Calculated properties

compound; space group; system; functional; remark; result; measured
FeCo7; No. 225; -; DFT (r2SCAN); -; ΔE_f -0.04 eV/atom; -
VNi5; No. 65; -; PET-OMat-S (machine-learned potential); -; ΔE_f -0.17 eV/atom; -
La2Si2O7; P21; -; r²SCAN+D3(BJ); without LO-TO splitting; ω_max(Γ) 959 cm-1; -
ordered MoSe1.25Te0.75; No. 156; -; rev-vdW-DF2; doubtful: so small a gap may close between the k-points; calculated E_g 0.03 eV; -
PbH3Br; No. 36; at 2.5 GPa; DFT (r2SCAN); -; effective mass of electrons 0.31 mₑ; -
Ga2F3; C2/m; -; PET-MAD-S 1.6 (machine-learned potential); -; ΔE_f -2.14 eV/atom; -
CuAl2-type Cr2B; -; under biaxial strain of -1% in the (001) plane; MS-PBEl; -; V/N 9.1 Å3/atom; unstrained Cr2B (I4/mcm): volume = 9.67 Å³/atom (diffraction)
C3H3BrN2Se3; No. 11; -; MACE-MPA-0+D3(BJ) (machine-learned potential); doubtful: it relaxed to a cell whose proportions differ from the given one's by over 8%; lowest optical-branch frequency at the BZ center (negative for an imaginary mode) 22.98 cm-1; -
Co7Ni2Cu; No. 156; -; mBEEF; -; magnetization M 1.38 Bohr magnetons per atom; -
NbVRu3Sn2; No. 160; -; AM05; -; mean density of states in a window of roughly ±0.2 eV centred on E_F 0.130 states/eV per atom; -
Fe7Al2; No. 164; -; DFT-PBEsol; -; ΔE_f -0.18 eV/atom; -
V2Se; No. 129; [001] axis strained uniaxially by +2.4%; PBEsol+DMFT; -; "largest paramagnetic-state d-shell local moment at long times 0.281 μB; maximum instantaneous local moment of a d shell 1.907 μB; quasiparticle mass renormalization 1.309"; -
Ta2WMo6; No. 12; [001] axis strained uniaxially by +1%; hybrid DFT (HSE06); -; "mean density of states in a window of roughly ±0.2 eV centred on E_F 0.386 states/eV per atom; E_strain 1.447 meV atom⁻¹; tension-positive uniaxial stress 3.087 GPa"; -
Ba2Sr2Zn; No. 139; [100] axis strained uniaxially by +1.5%; PET-MAD-S 1.6 (machine-learned potential); -; V/N 48.6 Å3/atom; -
ZnIrF6; No. 163; -; hybrid DFT (HSE06); -; magnetization M 0.12 Bohr magnetons per atom; -
YCu2Sc2Te2O4; No. 139; cell parameters taken from YCu2Bi2Te2O4; r²SCAN+D3(BJ); -; calculated E_g 0.00 eV; -